Simulation summary

B20 PtAl [P213] by PBEsol → D(E) averaged from about 0.4 eV below to about 0.4 eV above E_F 0.233 states/eV per atom, polycrystalline shear modulus in the Voigt-Reuss-Hill approximation 80.83 GPa, VRH Young's modulus 214.0 GPa, second-order elastic constant C11 318.0 GPa, second-order elastic constant C12 145.0 GPa, second-order elastic constant C44 77.25 GPa
W2MoGe2Si4 [I4mm], W(Mo)× defect, 36-atom cell by r²SCAN+SOC → D(E) averaged from about 0.4 eV below to about 0.4 eV above E_F 0.139 states/eV per atom
ordered PtS0.25Se1.75 [P3m1], V(Se)× defect (site 4 of 7), 36-atom cell by r²SCAN+D3(BJ) → mean outward displacement of first-shell atoms from the defect site -0.004 Å, largest atomic shift in the host crystal 0.118 Å
La2GaAl2Ge [P-6m2], (11-20) facet, 4.3 Å film by r²SCAN+SOC (remark: doubtful: it includes the strain energy of another functional's geometry) → surface energy 1.2 J m⁻²
CaRhO3 [Cmcm] by r2SCAN → mass per unit volume 5.689 g cm⁻³, average nearest-neighbor distance 2.062 Å, unit-cell parameter a 3.114 Å, b lattice parameter 9.816 Å, c-axis length 7.295 Å, average distance from Rh to its 6 nearest neighbors 2.008 Å; vs experiment: a = 3.101, b = 9.855, c = 7.264 Å (powder X-ray diffraction, on the paper's own axes)
ScNi2Au [P4/mmm], Sc(Au)× defect, 32-atom cell by LDA → D(E) averaged from about 0.4 eV below to about 0.4 eV above E_F 0.359 states/eV per atom
Hf2Au2In [P42/mnm], Pb substituting for In, 1 in 8 by BEEF-vdW → D(E) averaged from about 0.4 eV below to about 0.4 eV above E_F 0.586 states/eV per atom
B11 TiAu, Mo(Ti) defect, 1 in 16 by r2SCAN → unit-cell parameter a 3.325 Å, c-axis length 6.075 Å, average distance from the dopant site to its 14 nearest neighbors 2.984 Å, relative change in volume per atom -0.237 %
TiNb3 [Fm-3m] by HSE06 → calculated band-gap energy 0.0 eV
AuCu2 [I4/mmm], (110) facet, 6.5 Å film by r²SCAN+SOC → D(E) averaged from about 0.2 eV below to about 0.2 eV above E_F 0.270 states/eV per atom
CdHg3ZnTe5 [R3m], (11-20) surface, 9.1 Å film by HSE06 → calculated band-gap energy 1.6 eV
orthorhombic FeS2, V(Fe)× defect, 24-atom cell, Fe-rich by r2SCAN → E_f 2.9 eV
Ta3MoZn8 [P3m1], Cu(Zn) defect (site 1 of 4), 1 in 24 by HSE06 → D(E) averaged from about 0.4 eV below to about 0.4 eV above E_F 0.287 states/eV per atom
Ta2NbN3 [P6_3/mmc], V(N)× defect (next to 3 Nb and 3 Ta), 48-atom cell, from the pure elements by MACE-MPA-0 (machine-learned potential) → E_f 2.5 eV
SrAuP [Cmc2_1], (010) facet, 11.5 Å film by HSE06 → calculated band-gap energy 0.6 eV
Ta3GaC [Cmcm], Mo(Ta) defect (15-fold site), 1 in 18 by r2SCAN → unit-cell parameter a 3.231 Å, b lattice parameter 10.74 Å, c-axis length 8.361 Å, average distance from the dopant site to its 2 nearest neighbors 2.194 Å, relative change in volume per atom -0.495 %
Ge2MnTe4 [R-3m], Fe substituting for Mn, 1 in 4 by r2SCAN → D(E) averaged from about 0.4 eV below to about 0.4 eV above E_F 0.396 states/eV per atom, degree of spin polarisation around E_F 40.01 %, total spin magnetic moment of the cell 13.94 μB, largest on-site spin moment 4.015 μB
wadsleyite (Mg2SiO4) [Imma] by r²SCAN+D3(BJ) → E_f -3.1 eV/atom; vs experiment: formation enthalpy -2139 kJ/mol (wadsleyite, 298 K)
TiMo6 [Fmmm], (010) facet, 11.1 Å film by PET-OMat-S (machine-learned potential) → surface energy 2.6 J m⁻²
ZrCuAl [P31m], V(Zr)× defect, 27-atom cell by HSE03+SOC → D(E) averaged from about 0.4 eV below to about 0.4 eV above E_F 0.474 states/eV per atom
Ag2CdI4 [I-42m] by HSE06 → average volume per atom 40 Å^3/atom
Li3CeBi2 [C2/m] by r2SCAN → net magnetization 0.2 μB/atom
U2Pt2In [P4_2/mnm], (100) facet, 14.8 Å film by GAM (remark: doubtful: it includes the strain energy of another functional's geometry) → surface energy 1.6 J m⁻²
Ca2LaAgF8 [I4/mmm], Ag(Ca)× defect, 24-atom cell by PBEsol → total spin magnetic moment of the cell 1 μB, largest on-site spin moment 0.248 μB